{"compound": "orthorhombic Tl2Te2Se", "space_group": "Pnma, orthorhombic", "method": "r²SCAN", "average volume per atom [Å³ per atom]": 33.9}
{"compound": "LiZrAlSi2", "space_group": "P3m1", "method": "r²SCAN", "average volume per atom [Å³ per atom]": 18.1}
{"compound": "hexagonal Pd6SiAs2", "space_group": "P-62m, hexagonal", "method": "r²SCAN", "average volume per atom [Å³ per atom]": 15.0}
{"compound": "orthorhombic BiI2Cl", "space_group": "Immm, orthorhombic", "method": "r2SCAN+D4", "average volume per atom [Å³ per atom]": 39.8}
{"compound": "trigonal Cd3SnTe", "space_group": "P3m1, trigonal", "method": "r2SCAN+rVV10", "average volume per atom [Å³ per atom]": 27.6}
{"compound": "Li2HgSn", "space_group": "P4/mmm", "method": "LDA", "average volume per atom [Å³ per atom]": 17.5}
{"compound": "Tc2Pt", "space_group": "R-3m", "method": "GGA-PBE", "average volume per atom [Å³ per atom]": 14.8}
{"compound": "monoclinic RuRhSi2", "space_group": "P21, monoclinic", "method": "r²SCAN", "average volume per atom [Å³ per atom]": 13.0}
{"compound": "orthorhombic ThAu", "space_group": "Cmcm, orthorhombic", "method": "r²SCAN", "average volume per atom [Å³ per atom]": 26.4}
{"compound": "tetragonal silicon diphosphide (SiP2)", "space_group": "P-421m, tetragonal", "measured": "SiP2 (Pa-3): volume 15.36 Å³/atom (diffraction)", "method": "HSE", "average volume per atom [Å³ per atom]": 21.3}
{"compound": "Y2Ge2Te", "space_group": "R-3m", "method": "r2SCAN+rVV10", "average volume per atom [Å³ per atom]": 24.6}
{"compound": "WO3", "space_group": "P63cm", "measured": "WO3 (P21/c): volume 13.22 Å³/atom (diffraction)", "method": "r²SCAN", "average volume per atom [Å³ per atom]": 15.1}
{"compound": "orthorhombic BiMg2O2(PO4)", "space_group": "Cmcm, orthorhombic", "measured": "BiMg2O2(PO4) (Pnma): volume 12.25 Å³/atom (diffraction)", "method": "HSE", "average volume per atom [Å³ per atom]": 12.4}
{"compound": "I-copper tungsten sulfide", "space_group": "I-42m, tetragonal", "method": "r²SCAN", "average volume per atom [Å³ per atom]": 22.3}
{"compound": "rhombohedral NaZn4As3", "space_group": "R-3m, rhombohedral", "measured": "volume 20.61 Å³/atom (200 K, diffraction)", "method": "r²SCAN", "average volume per atom [Å³ per atom]": 20.2}
{"compound": "rhombohedral CdSb8As", "space_group": "R-3m, rhombohedral", "method": "r2SCAN+rVV10", "average volume per atom [Å³ per atom]": 27.5}
{"compound": "monoclinic NaAcSb2", "space_group": "P21/m, monoclinic", "method": "r2SCAN+rVV10", "average volume per atom [Å³ per atom]": 31.4}
{"compound": "rhombohedral Na2Pd3In", "space_group": "R-3m, rhombohedral", "method": "r²SCAN", "average volume per atom [Å³ per atom]": 19.2}
{"compound": "2H-copper scandium oxide", "measured": "volume 12.78 Å³/atom (200 K, diffraction)", "method": "r²SCAN", "average volume per atom [Å³ per atom]": 12.7}
{"compound": "hexagonal Pr2PtSi3", "space_group": "P6/mmm, hexagonal", "method": "r2SCAN+rVV10", "average volume per atom [Å³ per atom]": 21.2}
{"compound": "rhombohedral CsNa2Au3Bi2", "space_group": "R-3m, rhombohedral", "method": "r2SCAN+rVV10", "average volume per atom [Å³ per atom]": 29.1}
{"compound": "Hg5O2", "space_group": "P-1", "method": "rev-vdW-DF2", "average volume per atom [Å³ per atom]": 20.5}
{"compound": "orthorhombic TaI2Br2", "space_group": "Immm, orthorhombic", "method": "optB86b-vdW", "average volume per atom [Å³ per atom]": 32.4}
{"compound": "monoclinic Cu2NbOCl4", "space_group": "C2/m, monoclinic", "method": "r2SCAN+D4", "average volume per atom [Å³ per atom]": 19.5}
{"compound": "CaPbTi2O6", "space_group": "R3", "method": "r2SCAN+rVV10", "average volume per atom [Å³ per atom]": 11.8}
{"compound": "TiVGa", "space_group": "Cmcm", "method": "GGA-PBE", "average volume per atom [Å³ per atom]": 15.3}
{"compound": "cubic ScMnRh2", "space_group": "Fm-3m, cubic", "method": "r²SCAN", "average volume per atom [Å³ per atom]": 15.2}
{"compound": "monoclinic Hg3SnF6", "space_group": "C2/m, monoclinic", "method": "r²SCAN", "average volume per atom [Å³ per atom]": 17.8}
{"compound": "Rb2Ca2SbAs", "space_group": "P4mm", "method": "r2SCAN+rVV10", "average volume per atom [Å³ per atom]": 37.3}
{"compound": "rhombohedral Li4AuH3", "space_group": "R-3m, rhombohedral", "method": "vdW-DF3-opt2", "average volume per atom [Å³ per atom]": 10.0}
{"compound": "K2PdH5", "space_group": "I4/mmm", "method": "r²SCAN", "average volume per atom [Å³ per atom]": 16.1}
{"compound": "γ′-gallium(II) selenide", "space_group": "R-3m, rhombohedral", "measured": "GaSe (P63/mmc): volume 24.13 Å³/atom (diffraction)", "method": "r2SCAN+rVV10", "average volume per atom [Å³ per atom]": 24.6}